When GePb6Sn5 (space group P3m1, No. 156) is calculated with HISS, the calculated band gap is 0.00 eV. We ran DFT (LDA) on orthorhombic S2Si (uniaxial strain ε = -1.5% along [100]) (remark: doubtful: the k-points may have missed a band edge, or a crossing of bands) and found that its calculated band gap is 2.68 eV. We ran hybrid DFT (HSE06) on BaBr2H (space group P2/m, No. 10) and found that its calculated band gap is 5.79 eV. We ran DFT (PBEsol) on Ca2SrZn2 (space group Cmmm, No. 65) and found that its lattice constant a is 4.424 Å, its lattice constant b is 16.26 Å, its lattice constant c is 4.229 Å, its density is 3.260 g/cm³ and its mean distance to the nearest neighbour is 2.950 Å. We ran DFT (r2SCAN) on Au2BrI (space group P-421m) (remark: doubtful) and found that its mean electron effective mass is 0.58 electron masses. When ScHfZr3 (space group Cm) (+1.6% biaxial strain in the (001) plane) is calculated with DFT (r2SCAN), the lowest optical phonon at the zone centre (negative if imaginary) is 84.00 cm⁻¹. We ran DFT (PBEsol) on Co3NbSi4 (space group R3, No. 146) and found that its volume is 12.1 Å³ per atom. We ran DFT (r2SCAN) on Al5In2P7 (space group I-4m2, No. 119) and found that its density is 3.147 g/cm³, its mean distance to the nearest neighbour is 2.402 Å, its lattice constant a is 3.955 Å, its lattice constant c is 39.21 Å and its mean distance from the P site to its 4 nearest neighbours is 2.425 Å. When VCr2 (space group I4/mmm) is calculated with SCAN+rVV10, the formation energy is 0.05 eV per atom. We ran DFT (LDA) on O3Y2 (space group P63/mmc, No. 194) (remark: without LO-TO splitting) and found that its highest zone-center phonon frequency is 608 cm⁻¹. When O3Y2 (Ia-3) is measured, the highest zone-centre phonon is 592 cm⁻¹ (powder, Raman). When AgMgZn (space group P-6m2, No. 187) is calculated with hybrid DFT (HSE06), the bulk modulus is 64 GPa. We ran r2SCAN+rVV10 on BaSbAs (space group Cmmm) (at 4.5 GPa) and found that its calculated band gap is 0.00 eV. When BaMg2Sb2 (space group I4/mmm, No. 139) is calculated with DFT (r2SCAN), the calculated smallest direct gap is 1.011 eV. When CaCdS4Zn2 (space group Amm2, No. 38) (uniaxial strain ε = -1.5% along [100]) is calculated with r2SCANh, the calculated band gap is 2.76 eV. When CMoV (space group P2/m, No. 10) is calculated with PET-OMat-S (machine-learned potential), the highest zone-centre vibration of the computed cell is 725.6 cm⁻¹ and the energy of mixing from CV2 and CMo2 in the P-3m1 structure is -11.93 meV/atom. When Al2NiTi (space group P3m1, No. 156) is calculated with hybrid DFT (HSE06), the density of states within about 0.2 eV of the Fermi level is 0.453 states/eV per atom, the mean Fermi velocity is 2.584 10⁵ m/s, the shear modulus (Hill average) is 27.01 GPa, the Young's modulus (Hill average) is 75.25 GPa, the elastic constant C11 is 185.9 GPa and the elastic constant C12 is 85.61 GPa. When BaBiInS5Sr (space group Cmc21, No. 36) is calculated with DFT (PBEsol), the formation energy is -1.30 eV per atom. When Cu2GaZn3 (space group P-4m2, No. 115) is calculated with vdW-DF2 (remark: doubtful: it includes the strain energy of another functional's geometry), the formation energy is 0.01 eV per atom. When C2La2Pb3SiW4 (space group I4mm, No. 107) is calculated with mBEEF, the density of states within about 0.4 eV of the Fermi level is 0.549 states/eV per atom. When HfSi (space group Cmcm, No. 63) is calculated with DFT (PBEsol) (remark: without LO-TO splitting), the highest zone-center phonon frequency is 419 cm⁻¹. We ran vdW-DF-C09 on Cu2Mo (space group I4/mmm, No. 139) and found that its lowest optical phonon at the zone centre (negative if imaginary) is 162.2 cm⁻¹. We ran DFT (PBEsol) on AlAs2Ga2P (space group I-4m2, No. 119) (uniaxial strain ε = +1% along [100]) and found that its lowest optical phonon at the zone centre (negative if imaginary) is 79.71 cm⁻¹. We ran MACE-MPA-0 (machine-learned potential) on N4Sc2SnZn (space group I-4, No. 82) and found that its formation energy is -0.81 eV per atom. We ran DFT (PBEsol) on SrBa3S4 (space group Cmmm) and found that its static dielectric constant is 14.2. We ran DFT (PBEsol) on AgAlMg (space group Cmcm, No. 63) and found that its formation energy is -0.14 eV per atom. When Cd2Pd (space group P-3m1, No. 164) is calculated with hybrid DFT (HSE06), the elastic constant C13 is 58.67 GPa, the elastic constant C33 is 128.6 GPa, the elastic constant C44 is 18.46 GPa, the Poisson's ratio (Hill average) is 0.395, the longitudinal speed of sound in a polycrystal is 3.101 km/s and the transverse speed of sound in a polycrystal is 1.291 km/s. We ran HSE12s on CuPt2Sc (space group I4/mmm, No. 139) and found that its calculated band gap is 0.00 eV. We ran DFT (PBEsol) on β-Si2W (under uniaxial strain of +1% in the [1-100] direction, other dimensions fixed) (remark: without LO-TO splitting) and found that its highest zone-center phonon frequency is 416 cm⁻¹. Experiment gives Si2W (I4/mmm) a highest zone-centre phonon of 450 cm⁻¹ (film, Raman scattering). When Br6InRh (space group C2, No. 5) is calculated with HSE06+D3, the density is 4.867 g/cm³, the mean distance to the nearest neighbour is 2.504 Å, the lattice constant a is 6.589 Å, the lattice constant b is 11.38 Å, the lattice constant c is 6.682 Å and the β of the conventional cell is 108.3 °. We ran DFT (PBEsol) on Ag2MgSe4Sn (space group I-42m, No. 121) and found that its formation energy is -0.44 eV per atom. When Au2CaSrZn (space group Imm2, No. 44) (uniaxial strain ε = +2% along [001]) is calculated with DFT (PBEsol), the density of states within about 0.2 eV of the Fermi level is 0.463 states/eV per atom, the energy relative to the unstrained cell is 1.901 meV/atom and the uniaxial stress, positive in tension is 1.228 GPa. We ran DFT (r2SCAN) on Mg3Rh4ZnZr4 (space group I4mm, No. 107) and found that its density is 7.210 g/cm³, its mean distance to the nearest neighbour is 2.753 Å, its lattice constant a is 4.625 Å, its lattice constant c is 19.70 Å, its mean distance from Mg to its 14 nearest neighbours is 2.998 Å and its mean distance from Zn to its 14 nearest neighbours is 2.986 Å.